PBEsol predicts that IrFe₂Pt (space group P4/mmm) has a calculated band-gap energy of 0.00 eV.

vdW-DF-C09 gives SrRuO3 (space group I4/mcm) (+1% biaxial strain in the (001) plane) a magnetization M of 0.29 μ_B/atom. Experiment gives unstrained SrRuO3 (Pnma) a saturation moment per atom of 0.32 μB.

PET-MAD-S 1.6 (machine-learned potential) predicts that Zr₅Al₂C₃ (space group R3̄m) (under biaxial strain of +1.6% in the (112̄0) plane) has a volume per atom of 17.0 Å3/atom.

LDA predicts that Na₂TaNbO₆ (space group R3̄) (remark: doubtful) has an electron effective mass of 0.47 m₀.

SevenNet-0 (machine-learned potential) predicts that TiAgAl₂ (space group P4/mmm) has a volume per atom of 16.6 Å3/atom.

PBEsol predicts that ScCu₂GaO₄ (space group P312) has an electron effective mass of 0.60 m₀.

PBEsol predicts that ZrGeSi₂O₈ (space group P2/m) (under biaxial strain of -1% in the (100) plane) has a calculated direct gap Eg,dir of 1.332 eV.

PBEsol predicts that Ga4PAs3 (space group Pm) has a volume per atom of 22.0 Å3/atom.

PBEsol predicts that ordered Hf₀.₅Zr₀.₅O₂ (space group P4̄m2) has an εs of 55.3. In experiments on Hf0.5Zr0.5O2 (orthorhombic Pca2_1 (ferroelectric), Pca21), the static permittivity is 32 (film, 10 nm, 300 K, capacitance-electric field measurement).

MACE-MPA-0 (machine-learned potential) gives ordered CdSe₀.₅Te₀.₅ (space group P4̄m2) (remark: without LO-TO splitting) a top zone-centre optical mode of 148 cm^-1.

PBE gives ZnHgSeTe (space group Pmm2) (+3% biaxial strain in the (001) plane) an a-axis length of 4.485 Å, a unit-cell parameter b of 4.539 Å, a c lattice constant of 6.009 Å, a ρ of 6.415 g/cm³, a ⟨dNN⟩ of 2.645 Å and a shortest Te–X distance (X in the first shell) of 2.690 Å.

PBE gives Ge₃N₄ (space group I4̄3d) an E_form of 0.01 eV/atom. As measured, Ge3N4 (phase not stated) has a formation enthalpy of -65.27 kJ/mol (298 K).

PBE predicts that CdZnSn₂O₆ (space group R3) (under biaxial strain of -0.5% in the (0001) plane) has an a-axis length of 5.451 Å, a c lattice constant of 14.77 Å, a ρ of 6.700 g/cm³, a ⟨dNN⟩ of 2.084 Å, a shortest Cd–X distance (X in the first shell) of 2.228 Å and a largest Cd–ligand distance in the first coordination shell of 2.495 Å.

PBE0@PBE predicts that AgAuF₄ (space group I4/mcm) (under biaxial strain of +1% in the (001) plane) has a calculated direct gap Eg,dir of 3.909 eV.

MACE-MPA-0 (machine-learned potential) gives VRuNb₂O₈ (space group Immm) ((001) in-plane biaxial strain of +2%, no out-of-plane cell relaxation) an E_strain of 14.82 meV atom⁻¹ and an average in-plane stress (σxx + σyy)/2 (tensile > 0) of 9.796 GPa.

rev-vdW-DF2 gives SnCdO₂ (space group Cm) a volume per atom of 15.6 Å3/atom.